Simulation summary

SnSiO4 (P321); rigid-ion Morse (force field) (remark: doubtful); energy relative to the P63 order 37.80 meV/atom
Pb2Cd2HgSe5 (Cm); MACE-MPA-0 (machine-learned potential); volume 34 Å³/atom
ZnHf4In5 (P4/mmm); DFT (r2SCAN); computed band gap 0.0 eV
MoCu (R-3m); hybrid DFT (HSE06); computed band gap 0.0 eV
GeAsSe (Pnna), uniaxial strain ∥ [100]: +4.5%; rev-vdW-DF2; energy relative to the unstrained cell 6.945 meV/atom; uniaxial stress, positive in tension 2.023 GPa
C4H21NO6 (P21/m), pressurized to 1 GPa; rVV10 (remark: without LO-TO splitting); highest zone-center phonon 3292 cm-1
Sn4S3Te (Amm2), -0.8% biaxial strain in the (100) plane; AM05; energy relative to the unstrained cell 0.875 meV/atom; mean in-plane stress, positive in tension -0.692 GPa
CoV (Pm-3m), +0.5% uniaxial strain along [110]; LAK; density of states within about 0.2 eV of the Fermi level 0.349 states/eV per atom; mean Fermi velocity 2.633 10⁵ m/s; spin polarisation near the Fermi level 76.01 %; largest spin moment on one atom 1.777 μB; energy relative to the unstrained cell 0.232 meV/atom; uniaxial stress, positive in tension 1.409 GPa
C8H12 (C2/c), at 4 GPa; PBEsol+D3(BJ); electron effective mass 1.11 m_e
Hf3ZrIn2C2 (P-6m2); DFT (r2SCAN); volume 18 Å³/atom
wolframite-type gallium tantalate, biaxially strained by -2% in the (010) plane; DD-RSH-CAM; computed band gap 6.5 eV [lab value: unstrained GaTaO4 (P2/c): band gap = 4.61 eV (powder, diffuse reflectance)]
Tl2AsBi (I-42d); DFT (PBEsol); density of states within about 0.2 eV of the Fermi level 0.174 states/eV per atom
Bi2PbO5 (Cmc21), using the Bi2GeO5 cell parameters; DFT (PBEsol); onset of strong absorption (10 per μm) 1.871 eV; reflectance at 589 nm 27.34 %; refractive index at 589 nm 2.953; extinction coefficient at 589 nm 0.794; refractive index at 193 nm 2.301; extinction coefficient at 193 nm 1.987
Nb5Mo3 (P4/mmm), uniaxial strain ∥ [001]: -2.4%; SOGGA; volume 16 Å³/atom
ZrTiSnS6 (R3), biaxially strained by +1% in the (0001) plane; rev-vdW-DF2; volume 22 Å³/atom
Cu2CdTiSe4 (Pmm2); DFT (PBEsol); volume 23 Å³/atom
Ni3AgSn2Sb (Cm), biaxially strained by +1.5% in the (100) plane; DFT (r2SCAN); longest distance from Ni to its first shell of neighbours 2.810 Å; strain normal to the (100) plane -1.760 %
MnCu4Cd5 (P4/mmm); PET-OMat-S (machine-learned potential); lowest optical phonon at the zone centre (negative if imaginary) 48.17 cm⁻¹
W2MoNi (Fm-3m); EAM (force field); volume 15 Å³/atom
ZrPdAg (I4mm); MACE-MPA-0 (machine-learned potential) (remark: without LO-TO splitting); highest zone-center phonon 178 cm-1
YLiGa (C2/m); SevenNet-0 (machine-learned potential) (remark: doubtful: it relaxed to a cell whose proportions differ from the given one's by over 8%; without LO-TO splitting); highest zone-center phonon 371 cm-1
NiCu4Al2 (R-3m); DFT (LDA); density of states within about 0.2 eV of the Fermi level 0.368 states/eV per atom
SrLaPt2P2 (P-3m1); PET-OMat-S (machine-learned potential); lowest optical phonon at the zone centre (negative if imaginary) 60.96 cm⁻¹
InAl5As4Bi2 (P3m1); DFT (PBEsol); elastic constant C33 101.3 GPa; elastic constant C44 17.01 GPa; Poisson's ratio (Hill average) 0.334; longitudinal speed of sound in a polycrystal 4.071 km/s; transverse speed of sound in a polycrystal 2.033 km/s; elastic Debye temperature 227.9 K
Ni5AgP (P4/mmm); DFT (r2SCAN); formation energy -0.1 eV/atom
IrCu8 (I4/mmm); DFT (PBEsol); density of states within about 0.2 eV of the Fermi level 0.461 states/eV per atom
MgCoIr2B (P4/mmm); DFT (PBEsol); volume 13 Å³/atom
MgZn5Se2Te4 (P3m1), -1.2% biaxial strain in the (0001) plane; hybrid DFT (HSE06); electron effective mass 0.15 m_e
Rb3NbO4 (I-42m), biaxially strained by +1.5% in the (100) plane; DFT (PBEsol); computed smallest direct gap 3.355 eV
B2SbAs (Cm), uniaxial strain ∥ [100]: +2%; PET-OMAD-S (machine-learned potential); energy relative to the unstrained cell 4.091 meV/atom; uniaxial stress, positive in tension 4.104 GPa
In9SnBi2 (P4/mmm), biaxially strained by -1% in the (001) plane; DFT (r2SCAN); volume 28 Å³/atom
SiGe (P4322); rSCAN (remark: doubtful: it includes the strain energy of another functional's geometry); formation energy 0.0 eV/atom